Calculated properties

Compound  Space group  System  experiment  Method  Remark  Result
PbO  No. 62  -  PbO (tetragonal alpha-PbO (litharge), P4/nmm): band gap = 1.8 eV (single crystal, reflectivity)  BEEF-vdW  -  computed band-gap energy 1.8 eV
AgIn8(110) surface  No. 139  13.9-Å-thick slab  -  r²SCAN  -  mean nearest-neighbor separation 3.195 Å; film thickness (nucleus to nucleus) 11.70 Å; shortest interatomic distance 3.173 Å
Na5Co2S4Br  No. 107  neutral native Co interstitial, 36-atom cell, chemical potentials of the pure elements  -  GGA-PBEsol  doubtful  formation enthalpy 1.9 eV
Ga4Al4As5Sb3  No. 156  Zn substituting for Ga (site 2 of 4), 1 in every 12 substituted  -  N12  -  computed gap between the highest occupied and lowest unoccupied levels 0.000 eV
Pt2NiCu3  No. 12  -  -  GAM  -  average DOS within approximately ±0.2 eV of the Fermi level 0.560 states/eV per atom
MgSbAs  No. 36  -  -  r²SCAN  -  computed band-gap energy 0.0 eV
K2Hg2SO3Cl4  P21/m  In substituting for Hg (next to 2 Cl), 1 in 4  -  HSE  -  computed widest gap in the density of states around EF 2.099 eV; computed gap between the highest occupied and lowest unoccupied levels 0.000 eV
Ti3Ir2Sn3  No. 189  -  -  DFT-LDA  -  average DOS within approximately ±0.4 eV of the Fermi level 0.754 states/eV per atom
TiNb2Mo  No. 225  -  -  r²SCAN  -  average volume per atom 17 Å^3/atom
MnNi3Zn2  No. 164  Al substituting for Ni (next to 1 Mn and 7 Zn), 1 in every 18 substituted  -  r²SCAN  -  average DOS within approximately ±0.4 eV of the Fermi level 0.418 states/eV per atom; spin polarization near the Fermi level -16.40 %; maximum local spin moment 3.702 μB
ZnCdSn2Sb4  No. 82  -  -  HSE  -  computed band-gap energy 0.3 eV
Ba2MgPd4Sb3  No. 115  neutral B interstitial, 30-atom cell, chemical potentials of the pure elements  -  GGA-PBEsol  -  formation enthalpy 2.3 eV
SrAu3(10-10) surface  No. 166  12.1-Å-thick slab  -  GGA-PBEsol  -  work function Φ 3.8 eV
TiTaPt2Al4  No. 25  -  -  vdW-DF  -  average DOS within approximately ±0.4 eV of the Fermi level 0.656 states/eV per atom
NiAs-type AlP  No. 194  -  -  WC  -  average DOS within approximately ±0.4 eV of the Fermi level 0.186 states/eV per atom
Y5Si3  No. 193  Rh substituting for Si, 1 in every 12 substituted  -  r²SCAN  -  ΔE_sub 0.7 eV
Sc15RuN16  No. 229  -  -  WC  doubtful: the smearing may have much effect on the result  maximum local spin moment 0.001 μB
RuNi2Cu  No. 160  -  -  GGA-PBEsol  -  computed band-gap energy 0.0 eV
TiCoNi2Al2(010) surface  No. 65  6.2-Å-thick slab  -  HISS  -  work function Φ 5.2 eV
Hf5TaRu6  Immm  neutral Ru-on-Hf antisite (site 2 of 3), 24-atom cell  -  r²SCAN  -  average DOS within approximately ±0.4 eV of the Fermi level 0.493 states/eV per atom
scheelite-type UGeO4(001) surface  -  11.0-Å-thick slab  -  GGA-PBEsol  -  mean nearest-neighbor separation 1.864 Å; film thickness (nucleus to nucleus) 9.956 Å; shortest interatomic distance 1.771 Å
TiTe2  No. 166  neutral Te antisite on the Ti site, supercell of 36 atoms  -  HSE06+D3(BJ)  -  average DOS within approximately ±0.4 eV of the Fermi level 0.312 states/eV per atom
Nb2MoReSe8  No. 25  neutral Re antisite on the Se site (site 2 of 4), 24-atom cell, chemical potentials of the pure elements  -  r²SCAN+SOC  doubtful: it includes the strain energy of another functional's geometry  formation enthalpy 4.6 eV
CoAgCu6  No. 123  -  -  PBEsol+DMFT  -  largest persistent d-electron local moment in the paramagnet 1.175 μB; largest instantaneous d-shell magnetic moment 1.649 μB
ScNiSn  Pnma  (100) surface, 6.6 Å film  -  GGA-PBEsol  -  surface energy per unit area 1.7 J/m2
TaNb2Mo2Si10  Fmmm  -  -  HSE  doubtful: it includes the strain energy of another functional's geometry  E_form -0.5 eV per atom
Ni6Cu4AlGa  No. 12  -  -  r²SCAN  doubtful: it includes the strain energy of another functional's geometry  Ni3Cu2Ga–Ni3Cu2Al mixing energy (P-3m1 endmembers as reference) -0.136 meV atom⁻¹
3C-SiC  F-43m  Au substituting for Si, 1 in 27  -  r²SCAN  -  ΔE_sub 6.4 eV
PbCd2ZnSe4  Cm  (010) surface, 10.6 Å film  -  GGA-PBEsol  -  ionisation energy 5.1 eV
YAgS2(001) surface  No. 113  8.2-Å-thick slab  -  SevenNet-0 (machine-learned potential)  -  surface energy per unit area 0.5 J/m2
BeH2O2  No. 19  Au substituting for Be, 1 in every 8 substituted  -  GW (G0W0@r²SCAN)  doubtful  computed widest gap in the density of states around EF 3.189 eV
Pb2SeTe  No. 141  -  PbSe0.5Te0.5 (alloy, Fm-3m): band gap = 0.3 eV (300 K, optical gap)  SCAN+rVV10  -  computed band-gap energy 0.6 eV